With r2SCAN+rVV10, we obtain for BeGaReO$_{6}$ in P2$_{1}$, #4 an atomic volume of 12.9 Å³ per atom.
Calculations on strontium magnesium molybdate in I4/m, #87 with r2SCANh yield an atomic volume of 12.2 Å³ per atom. In experiments on Sr2MgMoO6 (P-1), the volume is 12.27 Å³/atom (diffraction).
With r2SCAN+rVV10, we obtain for RbBiMgPdO$_{6}$ in P312, #149 a ρ of 5.15 g/cm3, an E$_{hull}$ (compound itself excluded from the hull) of 12 meV atom⁻¹ and a cohesive energy (E$_{coh}$) of 4.11 eV atom⁻¹.
Calculations on Yb4Ge2O in I4/mmm with r²SCAN (remark: the magnetic order is undecided) yield a net magnetic moment μ of 0.04 μB per atom.
With r2SCAN+rVV10, we obtain for glaserite-type Rb$_{3}$LuV$_{2}$O$_{8}$ a bulk modulus of 55 GPa.
With GGA-PBE, we obtain for lead aluminate in Cm, #8 a formation enthalpy of -2.43 eV atom⁻¹.
With r²SCAN, we obtain for ScRh$_{6}$Si$_{4}$ in P$\bar{6}$m2, #187 an atomic volume of 14.1 Å³ per atom.
With r2SCAN+rVV10, we obtain for Be$_{3}$O$_{2}$F$_{2}$ in Cmc2$_{1}$, #36 a net magnetic moment μ of 0.00 μB per atom.
With r²SCAN, we obtain for hafnium molybdate in P$\bar{3}$m1, #164 a ρ of 4.54 g/cm3, an E$_{hull}$ (compound itself excluded from the hull) of -9 meV atom⁻¹ and a cohesive energy (E$_{coh}$) of 6.22 eV atom⁻¹.
Calculations on LaFe$_{5}$O$_{12}$ in P$\bar{3}$1m, #162 with r²SCAN yield a ρ of 5.38 g/cm3, an E$_{hull}$ (compound itself excluded from the hull) of 16 meV atom⁻¹ and a cohesive energy (E$_{coh}$) of 5.13 eV atom⁻¹.
With r2SCAN+rVV10, we obtain for alpha-cadmium diphosphide an atomic volume of 23.1 Å³ per atom. When it is measured, the volume is 23.07 Å³/atom (diffraction).
Calculations on K3PrS3 in R-3c with r²SCAN (remark: 4f moments left out) yield a net magnetic moment μ of 0.00 μB per atom.
With r2SCAN+U, we obtain for perovskite Mn$_{2}$CrSbO$_{6}$ a net magnetic moment μ of 0.00 μB per atom.
With HSE, we obtain for NaSnBi in P63mc a formation enthalpy of -0.20 eV atom⁻¹.
Calculations on GdAuSi in P63/mmc with r²SCAN yield an atomic volume of 21.2 Å³ per atom.
Calculations on Pb$_{2}$MnTeO$_{6}$ in Fm$\bar{3}$m, #225 with r2SCAN+U yield a maximum local magnetic moment of 4.16 μ_B, a net magnetization of 0.00 T and an E(lowest non-FM order) − E(FM) of -40 meV per magnetic atom.
With r²SCAN, we obtain for MgNi3Co2O8 in R-3m a net magnetic moment μ of 0.29 μB per atom.
With r²SCAN, we obtain for BaEuZn2Si2 in P-3m1 an atomic volume of 24.4 Å³ per atom.
Calculations on MnPd$_{2}$O$_{3}$ in Ama2, #40 with r²SCAN yield a formation enthalpy of -1.02 eV atom⁻¹.
Calculations on Fe$_{2}$Ge$_{3}$As$_{3}$ in C2, #5 with r²SCAN yield a ρ of 5.48 g/cm3, an E$_{hull}$ (compound itself excluded from the hull) of 198 meV atom⁻¹ and a cohesive energy (E$_{coh}$) of 3.58 eV atom⁻¹.
Calculations on GaBP$_{2}$O$_{8}$ in I$\bar{4}$, #82 with r²SCAN yield a net magnetic moment μ of 0.00 μB per atom.
Calculations on LiTiCo$_{2}$ in Fm$\bar{3}$m, #225 with r²SCAN yield an atomic volume of 11.7 Å³ per atom.
With r²SCAN, we obtain for CuMnF$_{6}$ in P2/c, #13 a maximum altermagnetic splitting ΔE$_{max}$ of 0.03 eV, an avg. altermagnetic splitting ΔE$_{avg}$ of 0.006 eV and an E(lowest non-altermagnetic order) − E(lowest altermagnetic order) of 4.7 meV per magnetic atom.
With r²SCAN, we obtain for Li$_{5}$Cl$_{2}$F$_{3}$ in P4/nmm, #129 a calculated direct band gap of 6.91 eV.